Calculated properties

Task: estimate the r2SCAN+rVV10 result for Na3NiGaSi (sodium nickel gallium silicide) (P-3m1, #164).
Answer: enthalpy of formation -0.17 eV per atom

Task: estimate the r2SCAN+rVV10 result for AcCuSnSe3 (Cmcm).
Answer: enthalpy of formation -1.14 eV per atom

Q: What does r2SCAN meta-GGA give for InTe (indium telluride) (Cmc21, #36)?
A: The enthalpy of formation is -0.43 eV per atom.
When InTe (I4/mcm) is measured, the formation enthalpy is -71.2 kJ/mol (298.15 K, direct synthesis in a calorimetric bomb).

Q: What does r2SCAN+rVV10 give for H8Si7O3F6 (P1)?
A: The enthalpy of formation is -1.61 eV per atom.